Computed values

r²SCAN gives Zn₂GeTe₄ (space group I-4) (temperature: 300) a r2SCAN BTE lattice thermal conductivity along c at 300 K of 3.92 W/(m K).
r²SCAN gives Ag2MgGeS4 (space group Pc) (temperature: 300) a r2SCAN BTE lattice thermal conductivity along c at 300 K of 0.58 W/(m K).
r²SCAN+rVV10 predicts that CuIn₅S₈ (space group F-43m) (temperature: 300) has a r2SCAN BTE lattice thermal conductivity along c at 300 K of 4.26 W/(m K).
r²SCAN gives Zn₃BeSe₄ (space group P-43m) (temperature: 300, grain: 1) a r2SCAN BTE lattice thermal conductivity along c at 300 K of 15.97 W/(m K).
r²SCAN+rVV10 gives MgSiAsP (space group Cc) (temperature: 300) a r2SCAN BTE lattice thermal conductivity along c at 300 K of 17.64 W/(m K).
r²SCAN predicts that ordered Mg₀.₇₅Zn₀.₂₅S (space group Pmn2₁) (temperature: 300) has a r2SCAN BTE lattice thermal conductivity along c at 300 K of 14.45 W/(m K) and an increase in κ_L from natural abundance to isotopically pure at 300 K in r2SCAN of 4.68 %.
r²SCAN predicts that Cu₂ZnSiSe₂S₂ (space group P1) (temperature: 300) has a r2SCAN BTE lattice thermal conductivity along c at 300 K of 4.96 W/(m K).
r²SCAN predicts that CuCd₂BS₄ (space group I-4) (temperature: 300) has a r2SCAN BTE lattice thermal conductivity along c at 300 K of 2.99 W/(m K).
r²SCAN gives chalcopyrite AgGaTe₂ (temperature: 300) a r2SCAN BTE lattice thermal conductivity along c at 300 K of 1.72 W/(m K). Measurements on it find a thermal conductivity of 1 W/(m K) (chalcopyrite, 300 K).
r²SCAN predicts that ordered Hg₀.₂₅Zn₀.₇₅Te (space group I-42m) (temperature: 300) has a r2SCAN BTE lattice thermal conductivity along c at 300 K of 2.62 W/(m K).
r²SCAN predicts that Lu₂ZrO₅ (space group C2/c) (temperature: 300) has a r2SCAN BTE lattice thermal conductivity along c at 300 K of 5.39 W/(m K).
r²SCAN gives HfSnO₄ (space group P2/c) (temperature: 300) a r2SCAN BTE lattice thermal conductivity along c at 300 K of 17.91 W/(m K).
r²SCAN gives HgCd2Te3 (space group Cmc21) (temperature: 300) a r2SCAN BTE lattice thermal conductivity along c at 300 K of 1.11 W/(m K).
r²SCAN predicts that Zn₂SiTe₄ (space group I-4) (temperature: 300) has a r2SCAN BTE lattice thermal conductivity along c at 300 K of 4.17 W/(m K).
r²SCAN predicts that MgZnS2 (space group Pna21) (temperature: 300) has a r2SCAN BTE lattice thermal conductivity along c at 300 K of 13.47 W/(m K).
r²SCAN gives Zn₂SiS₄ (space group I-4) (temperature: 300) a r2SCAN BTE lattice thermal conductivity along c at 300 K of 10.50 W/(m K) and an increase in κ_L from natural abundance to isotopically pure at 300 K in r2SCAN of 2.8 %.
r²SCAN gives Zn₂GaO₂N (space group P6₃mc) (temperature: 300, grain: 20) a r2SCAN BTE lattice thermal conductivity along c at 300 K of 35.90 W/(m K).
r²SCAN predicts that CaGaO(BO₃) (space group Ccc2) (temperature: 300, grain: 20) has a r2SCAN BTE lattice thermal conductivity along c at 300 K of 4.08 W/(m K).
r²SCAN predicts that MgAl₂GeN₄ (space group Pmn2₁) (temperature: 300) has a r2SCAN BTE lattice thermal conductivity along c at 300 K of 90.00 W/(m K) and an increase in κ_L from natural abundance to isotopically pure at 300 K in r2SCAN of 9.91 %.
r²SCAN predicts that alpha-AgGaO₂ (space group R-3m) (temperature: 300) has a r2SCAN BTE lattice thermal conductivity along c at 300 K of 28.84 W/(m K).
r²SCAN gives MgZnSnO₄ (space group P4₁22) (temperature: 300, grain: 20) a r2SCAN BTE lattice thermal conductivity along c at 300 K of 16.01 W/(m K).
r²SCAN predicts that Ca₂HfO₄ (space group Pbca) (temperature: 300) has a r2SCAN BTE lattice thermal conductivity along c at 300 K of 4.60 W/(m K).
r²SCAN predicts that ordered Ga₀.₅Al₀.₅Sb (space group I-42d) (temperature: 300) has a r2SCAN BTE lattice thermal conductivity along c at 300 K of 40.56 W/(m K).
r²SCAN+rVV10 predicts that ordered Mg₀.₇₅Zn₀.₂₅Se (space group Pmn2₁) (temperature: 300) has a r2SCAN BTE lattice thermal conductivity along c at 300 K of 12.04 W/(m K).
r²SCAN predicts that CuAlTe₂ (space group I-42d) (temperature: 300) has a r2SCAN BTE lattice thermal conductivity along c at 300 K of 9.75 W/(m K). As measured, it has a thermal conductivity of 0.032 W/(cm K) (chalcopyrite).
r²SCAN+rVV10 gives CsAgZrTe3 (space group Cmc21) (temperature: 300) a r2SCAN BTE lattice thermal conductivity along c at 300 K of 0.75 W/(m K).
r²SCAN predicts that rock-salt CaO (space group Fm-3m) (temperature: 300) has a r2SCAN BTE lattice thermal conductivity along c at 300 K of 28.29 W/(m K). Measurements on it find a thermal conductivity of 14 W/(m K) (ceramic, pore-free).
r²SCAN predicts that ordered Mg₀.₈Zn₀.₂Se (space group Cmc2₁) (temperature: 300) has a r2SCAN BTE lattice thermal conductivity along c at 300 K of 13.96 W/(m K).
r²SCAN+rVV10 gives SbAs₃Se₆ (space group P-1) (temperature: 300) a r2SCAN BTE lattice thermal conductivity along c at 300 K of 2.64 W/(m K).
r²SCAN predicts that ZnTe (space group F-43m) (temperature: 300, grain: 20) has a r2SCAN BTE lattice thermal conductivity along c at 300 K of 19.11 W/(m K). Experimentally, it has a thermal conductivity of 18 W/(m K) (300 K).
r²SCAN gives cubic Mg₂Ge a r2SCAN BTE lattice thermal conductivity along c at 300 K of 10.14 W/(m K). Measurements on it find a thermal conductivity of 6.28 W/(m K) (300 K, measured total).
r²SCAN predicts that La₂MgGeO₆ (space group P2₁/c) (temperature: 300) has a r2SCAN BTE lattice thermal conductivity along c at 300 K of 2.79 W/(m K).